Computed values

When LiFeC₂O₆ (No. 155) is calculated with SCAN (remark: doubtful), the harmonic mean of the directional hole effective masses is 2.875 m₀.
When rutile TiO₂ (biaxial ε_∥ = -3%, (001) plane) is calculated with PBE, the harmonic mean of the directional hole effective masses is 1.821 m₀, the elastic strain energy is 21.25 meV/atom and the average in-plane stress (σ_xx + σ_yy)/2 (tensile > 0) is -11.02 GPa. In experiments on unstrained TiO2 (anatase, I41/amd), the hole mass is 0.8 m_e (298 K).
When AuBiTe₂O₈ (No. 3) is calculated with LDA, the harmonic mean of the directional hole effective masses is 2.677 m₀.
We ran PBEsol on Li₂BaMgP₂O₈ (No. 164) (remark: doubtful) and found that its harmonic mean of the directional hole effective masses is 2.330 m₀.
We ran PBEsol on GaAl₂B₃N₆ (No. 156) (sheared by +1.5% between the [112̄0] and [11̄00] axes) and found that its harmonic mean of the directional hole effective masses is 0.728 m₀, its elastic strain energy is 0.763 meV/atom and its shear stress τ is 1.920 GPa.
We ran r²SCAN on a 2D slab of tin zirconium titanium sulfide SnZrTiS₆ and found that its harmonic mean of the directional hole effective masses is 0.301 m₀.
We ran PBE+D4 on Bi₂Sb₂Se₃Te₃ (No. 160) (biaxial ε_∥ = -2%, (0001) plane) (remark: doubtful: the gap is so narrow that the bands may be inverted) and found that its harmonic mean of the directional hole effective masses is 0.151 m₀.
We ran PBEsol on Li3Cu5O4 (C2) (on the lattice of In3Cu5O4) (remark: doubtful: a control may not isolate what it is meant to, or may not be quite as described) and found that its harmonic mean of the directional hole effective masses is 2.369 m₀.
When the barium tin zirconium oxide BaSnZr₂O₆ (No. 121) is calculated with PBE (remark: doubtful), the harmonic mean of the directional hole effective masses is 1.253 m₀.
When the sodium chromium oxide NaCrO₂ (No. 12) is calculated with PBEsol, the harmonic mean of the directional hole effective masses is 2.313 m₀ and the largest local magnetic moment (spin contribution) is 2.682 μB.
We ran PBEsol on the cesium bismuth molybdenum oxide CsBiMo₂O₈ (No. 164) (remark: doubtful) and found that its harmonic mean of the directional hole effective masses is 1.894 m₀.
We ran rVV10 on PbZnO2 (P21/m) and found that its harmonic mean of the directional hole effective masses is 0.883 m₀.
When bromargyrite (AgBr) is calculated with GFN1-xTB (tight binding) (remark: doubtful), the harmonic mean of the directional hole effective masses is 0.694 m₀. Measurements on it find a hole mass of 0.79 m_e (single crystal, polaron mass; one of two values from band anisotropy, cyclotron resonance).
When the cadmium mercury zinc sulfide CdHg₂Zn₂S₅ (No. 44) (biaxial ε_∥ = -1.5%, (010) plane) is calculated with PBE, the harmonic mean of the directional hole effective masses is 0.236 m₀, the elastic strain energy is 3.376 meV/atom and the average in-plane stress (σ_xx + σ_yy)/2 (tensile > 0) is -1.410 GPa.
When SnSiO₄ (No. 186) is calculated with PBEsol (remark: doubtful), the harmonic mean of the directional hole effective masses is 2.800 m₀.
We ran PBE on the strontium aluminum tin oxide SrAl₂SnO₆ (No. 164) (remark: doubtful) and found that its harmonic mean of the directional hole effective masses is 3.986 m₀.
We ran r²SCAN on Sn₄S₅Se₃ (No. 160) (-2.25% axial strain in the [11̄00] direction) and found that its harmonic mean of the directional hole effective masses is 0.641 m₀, its elastic strain energy is 3.059 meV/atom and its uniaxial stress (tension positive) is -1.700 GPa.
When monoclinic InSe is calculated with PBE+D3(BJ), the harmonic mean of the directional hole effective masses is 0.227 m₀. Experiment gives InSe (γ, R3m) a hole mass of 0.73 m_e (in the basal plane, photoluminescence).
We ran PBE on Ba2ZrTiO6 (Amm2) (-3% biaxial strain in the (001) plane) and found that its harmonic mean of the directional hole effective masses is 1.444 m₀.
We ran LDA on SnSiC₂ (No. 186) (uniaxial strain ∥ [112̄0]: +1.5%, transverse dimensions constant) and found that its harmonic mean of the directional hole effective masses is 0.507 m₀.
When the niobium nitride Nb₃N₅ (No. 63) is calculated with PBEsol, the harmonic mean of the directional hole effective masses is 0.551 m₀.
When Cu2O (Pn-3m) (+2.4% biaxial strain in the (001) plane, other dimensions held) is calculated with PBEsol, the harmonic mean of the directional hole effective masses is 0.461 m₀, the elastic strain energy is 8.853 meV/atom and the average in-plane stress (σ_xx + σ_yy)/2 (tensile > 0) is 5.710 GPa. Measurements on unstrained Cu2O (cuprite, Pn-3m) find a hole mass of 0.58 m_e.
When BaCaHf2O6 (P4/mmm) is calculated with LDA (remark: doubtful), the harmonic mean of the directional hole effective masses is 1.198 m₀.
When RbCuMnS2 (I-4m2) (-4.5% biaxial strain in the (001) plane) is calculated with PBE, the harmonic mean of the directional hole effective masses is 0.624 m₀, the largest local magnetic moment (spin contribution) is 4.062 μB, the elastic strain energy is 26.36 meV/atom and the average in-plane stress (σ_xx + σ_yy)/2 (tensile > 0) is -4.423 GPa.
We ran PBE on In3GaN4 (C2/m) (-0.8% biaxial strain in the (001) plane) (remark: doubtful) and found that its harmonic mean of the directional hole effective masses is 0.868 m₀.
We ran LDA on the calcium zinc nitride CaZn₂N₂ (No. 164) and found that its harmonic mean of the directional hole effective masses is 0.244 m₀.
When a 2D slab of tungsten molybdenum telluride WMoTe₄ (in-plane strain: -1.2%, biaxial) is calculated with PBEsol, the harmonic mean of the directional hole effective masses is 0.581 m₀, the elastic strain energy is 3.967 meV/atom and the average in-plane stress σ_2D (+ tensile, − compressive) is -1.425 N/m.
We ran GFN1-xTB (tight binding) on W4S7Se (Pm) and found that its harmonic mean of the directional hole effective masses is 0.677 m₀.
When a 2D slab of Mo₂SeS₃ is calculated with PBEsol, the harmonic mean of the directional hole effective masses is 0.594 m₀.
When alpha-LiAlO₂ is calculated with PBE, the harmonic mean of the directional hole effective masses is 1.760 m₀.
When PbTi₂GeO₆ (No. 99) is calculated with PBEsol, the harmonic mean of the directional hole effective masses is 0.654 m₀.
When the lead aluminum zirconium oxide PbAl₂ZrO₆ (No. 123) is calculated with PBE (remark: doubtful), the harmonic mean of the directional hole effective masses is 0.470 m₀.